Calculated properties

Compound & Space group & Case & Method & Remark & Result & expt. \\
\hline
ordered PbSe$_{0.5}$S$_{0.5}$ & P4/mmm & (001) biaxial strain, ε = -0.75% & GGA-PBEsol & - & strain energy per atom 1.561 meV per atom; average of the two in-plane principal stresses (tension taken as positive) -1.202 GPa & - \\
ordered Sn$_{0.3125}$Ge$_{0.625}$Si$_{0.0625}$ & P3m1 & - & SG4 & - & formation energy from the elements 0.08 eV/atom & - \\
CoNbSi & F$\bar{4}$3m & - & GGA-PBEsol & - & formation energy from the elements -0.70 eV/atom & - \\
AgAl$_{3}$Bi$_{2}$Se$_{2}$ & P$\bar{4}$m2 & P = 2 GPa & HSE & - & calculated bandgap 0.51 eV & - \\
N-niobium pentoxide & - & - & GGA-PBEsol & - & electron effective mass 0.64 m0 & Nb2O5 (phase not stated): electron mass 3 m_e (density-of-states) \\
Cu$_{3}$In$_{2}$ & C2/m & - & PET-OMAD-S (machine-learned potential) & - & average volume per atom 15.7 Å3/atom & - \\
AlGa3Te3Se & Cm & +1% biaxial strain in the (001) plane, other dimensions held & PBE0 & - & calculated bandgap 1.98 eV & - \\
AuBa & Pnma & uniaxial ε_[010] = +1.5%, ε$_{⊥}$ = 0 & PET-MAD-S 1.6 (machine-learned potential) & - & strain energy per atom 1.130 meV per atom; uniaxial stress σ (positive in tension) 0.728 GPa & - \\
C12H8AuN5O3 & C2 & - & HSE06+D3(BJ) & - & calculated bandgap 2.39 eV & - \\
Ni$_{3}$RuY$_{4}$ & I4/mmm & (001) biaxial strain, ε = -1.5% & r²SCAN & - & calculated bandgap 0.00 eV & - \\
ordered Nb$_{3}$In$_{0.25}$Al$_{0.75}$ & Pmmm & uniaxially strained by +1.5% along [010] & GGA-PBEsol & doubtful: the average over energy may be far from the value at the Fermi level itself, and can even change the other way & DOS within ~0.4 eV of E$_{F}$ 1.185 states/eV per atom & - \\
Ag$_{3}$Pt$_{4}$W & I4/mmm & - & r2SCAN+rVV10 & - & average volume per atom 15.8 Å3/atom & - \\
CoNi$_{3}$Pt$_{4}$ & I4/mmm & - & EAM (force field) & - & average volume per atom 12.7 Å3/atom & - \\
double perovskite strontium aluminum tantalate & - & uniaxially strained by -1% along [110] & TASK & - & median of the optical transition energies 11.24 eV & - \\
InN & F-43m & at 5 GPa & rSCAN & - & average volume per atom 15.0 Å3/atom & InN (P63mc) at ambient pressure: volume 15.39 Å³/atom (diffraction) \\
NbO$_{8}$VY$_{2}$ & I$\bar{4}$m2 & (110) biaxial strain, ε = +1% & GGA-PBEsol & - & average volume per atom 13.8 Å3/atom & - \\
Mn3AsCl2Br & Pm & - & GGA-PBEsol & - & DOS within ~0.2 eV of E$_{F}$ 0.667 states/eV per atom; spin polarization near the Fermi level -88.67 %; highest spin moment of any atom 4.302 μB & - \\
Mo2As3 & C2/m & - & PBEsol+DMFT & - & maximum PM-phase persistent d-shell moment 0.121 μB; max. instantaneous d moment 1.759 μB; quasiparticle mass enhancement 1.097 & - \\
AsSbSr$_{2}$Zn & Cmc2$_{1}$ & - & HSE & - & formation energy from the elements -1.03 eV/atom & - \\
Hg$_{2}$Te$_{3}$Zn & P$\bar{3}$m1 & - & PET-OMat-S (machine-learned potential) & - & average volume per atom 27.6 Å3/atom & - \\
NiRu$_{5}$ & Cmmm & - & HSEsol & - & DOS within ~0.2 eV of E$_{F}$ 0.712 states/eV per atom & - \\
MgCu2SiS4 & Pmn21 & - & CAM-B3LYP & - & calculated smallest direct gap 6.075 eV & band gap 3.2 eV (orthorhombic) \\
shandite-type Co$_{3}$S$_{2}$Sn$_{2}$ & - & - & GGA-PBEsol & - & lattice constant a 5.296 angstrom; cell parameter along the c axis 12.97 angstrom; density ρ 7.564 g/cm3; mean nearest-neighbour (NN) spacing 2.287 angstrom & a = 5.37, c = 13.193 Å (295 K, powder neutron diffraction), density 7.29 g/cm³ (rhombohedral, 123 K, calculated from X-ray cell) \\
indium(III) chloride (InCl$_{3}$) & - & freestanding sheet & GW (G0W0@r2SCAN) & - & calculated bandgap 7.38 eV & - \\
Cl & P21/c & - & HSE06+D3 & doubtful: it relaxed to a cell whose proportions differ from the given one's by over 8% & calculated smallest direct gap 4.447 eV & - \\
Al$_{2}$AsGa$_{3}$P$_{4}$ & R3m & (0001) biaxial strain, ε = +0.5% & GFN1-xTB (tight binding) & - & average volume per atom 22.4 Å3/atom & - \\
La2Pt3In3 & Amm2 & - & optB88-vdW & - & average volume per atom 23.6 Å3/atom & - \\
Ge$_{2}$RuZr$_{2}$ & P4/mbm & - & GGA-PBEsol & - & bulk modulus K 169 GPa & - \\
Ru2CuAl4 & R-3m & - & mBEEF & - & DOS within ~0.2 eV of E$_{F}$ 0.270 states/eV per atom & - \\
CoLa$_{6}$Sn$_{2}$ & P$\bar{6}$2m & - & PET-OMat-S (machine-learned potential) & - & bulk modulus K 41 GPa & - \\
W2Pd2AgAu & Imma & - & r²SCAN & - & average volume per atom 16.0 Å3/atom & - \\
C$_{16}$H$_{11}$BrO & P1 & - & HSE06+D3(BJ) & doubtful & electron effective mass 5.20 m0 & - \\